Formula  Space group  System  Functional  Result  observed
Mg₂ZrO₄  No. 91  (210) slab  r²SCAN  E_surf 1.50 J m⁻²  -
La₅Si₄  No. 191  compare: mixture  LDA  LDA equilibrium volume 25.19 Å3/atom; E_form calculated within the LDA -0.689 eV atom⁻¹; largest magnetic moment on any atom from DFT-LDA 0.00 μB  La5Si4 (P41212): volume 27.78 Å³/atom (diffraction)
MoCrAl₃Si  No. 5  -  r²SCAN  largest atomic magnetic moment 2.56 μB; lowest energy among non-FM spin configurations, referenced to FM -43.1 meV per magnetic atom  -
Sc₅HfN₅  No. 12  (101) slab  r2SCAN+rVV10  E_surf 1.65 J m⁻²  -